DFT results

## Cs2RhF4Cl2 (I4/mmm), (100) surface, 10.4 Å film
HSE03 results
calculated energy band gap: 1.7 eV

## ZrTi3Co4Ge4 (Cm, #8)
DFT (PBEsol) results
D(E) averaged from about 0.4 eV below to about 0.4 eV above E_F: 0.843 states/eV per atom
mixing enthalpy with respect to P63mc TiCoGe and P63mc ZrCoGe: 9.806 meV atom⁻¹

## Ba3SrMg8 (R3m, #160), neutral native Mg interstitial (Mg_i), 48 atoms/cell
HSE06 hybrid DFT results
D(E) averaged from about 0.4 eV below to about 0.4 eV above E_F: 0.715 states/eV per atom

## InAu2Sb (R-3m, #166)
PET-MAD-S 1.6 (machine-learned potential) results
mean atomic volume: 23 Å³ per atom

## CrSeI (Pmmn, #59), ultrathin sheet, 1-layer
HSE06 hybrid DFT results
largest single-site spin moment (m_max): 3.134 μ_B

## Ca2Ag4ZnAl3 (P-4m2, #115), neutral Ag vacancy (VAg) (site 3 of 3), 30 atoms/cell
r2SCAN meta-GGA results
D(E) averaged from about 0.4 eV below to about 0.4 eV above E_F: 0.459 states/eV per atom

## perovskite potassium nickel trifluoride, neutral K vacancy (VK), 40-atom supercell, referenced to the pure elements
vdW-DF2 results
remark: doubtful: it includes the strain energy of another functional's geometry
formation energy E_f: 5.2 eV

## Ag6InSb (P4/mmm, #123), neutral Sb vacancy (VSb), 32 atoms/cell
HSE06 hybrid DFT results
D(E) averaged from about 0.4 eV below to about 0.4 eV above E_F: 0.232 states/eV per atom

## VCrRh10 (Cm, #8)
GAM results
calculated energy band gap: 0.0 eV

## V3Cr4 (R3m, #160), vanadium-site Ta (Ta_V) (site 1 of 3), substituted fraction x = 1/12
r2SCAN meta-GGA results
a-axis length: 4.087 Å
unit cell dimension c: 17.73 Å
average bond length at the dopant site (14 nearest neighbors): 2.713 Å
atomic volume change ΔΩ/Ω_0: 1.601 %

## K2BeO2 (P21/c), (010) surface, 11.5 Å film
HLE16 results
EA: 1.5 eV

## PdAuIn(11-20) surface (R-3m, #166), 4.4 Å thick film
r2SCAN+SOC results
D(E) averaged from about 0.2 eV below to about 0.2 eV above E_F: 0.532 states/eV per atom

## Ag3VSe4 (P-43m)
SevenNet-l3i5 (machine-learned potential) results
Voigt-Reuss-Hill Poisson ratio ν_VRH: 0.381
v_L (polycrystal): 2.207 km/s
polycrystalline shear wave velocity: 0.966 km/s
Debye temperature derived from elastic moduli: 103.6 K

## Ca2MgAl3 (R-3m, #166)
DFT-LDA results
D(E) averaged from about 0.4 eV below to about 0.4 eV above E_F: 0.544 states/eV per atom

## LaInF6 (Fm-3m, #225), neutral native La interstitial (La_i), 32-atom supercell, referenced to the pure elements
PET-OMat-S (machine-learned potential) results
formation energy E_f: -0.8 eV

## Sc5GeSe5 (P-1, #2), neutral Se vacancy (VSe) (site 1 of 3), 33-atom supercell, referenced to the pure elements
DFT (PBEsol) results
remark: doubtful: it relaxed to a cell whose proportions differ from the given one's by over 8%
formation energy E_f: 3.8 eV

## Y4SbBi3 (P2/c, #13)
HSE12s results
remark: doubtful
D(E) averaged from about 0.4 eV below to about 0.4 eV above E_F: 0.094 states/eV per atom

## V2Co (I4/mcm)
MS2 results
D(E) averaged from about 0.4 eV below to about 0.4 eV above E_F: 1.093 states/eV per atom

## EuSe2 (europium diselenide) (Immm, #71)
PBEsol+SOC results
net magnetization: 2.0 Bohr magnetons per atom
lab value: EuSe2 (tetragonal, I4/mcm): saturation moment per atom 2.333 μB (single crystal, in a saturating field, 2 K, isothermal magnetisation)

## Sc2BiSbTe6 (Pm, #6), ultrathin sheet, 1-layer
r2SCAN+rVV10 results
remark: doubtful: it includes the strain energy of another functional's geometry
formation enthalpy: -0.7 eV/atom

## Cd6HgSe3Te4 (Imm2), Sb substituting for Te (site 1 of 4), 1 in 8
HSE06 hybrid DFT results
remark: doubtful
calculated widest gap in the density of states around E_F: 0.738 eV

## Zn3Hg3Se4Te2 (Cm)
DFT (PBEsol) results
mean atomic volume: 27 Å³ per atom

## Mn3Ir2Se8 (C2/m)
HSE06 hybrid DFT results
remark: not the ground state
calculated energy band gap: 0.0 eV

## YRhInGa4 (P4/mmm, #123), neutral Y vacancy (VY), 28 atoms/cell
r2SCAN meta-GGA results
D(E) averaged from about 0.4 eV below to about 0.4 eV above E_F: 0.317 states/eV per atom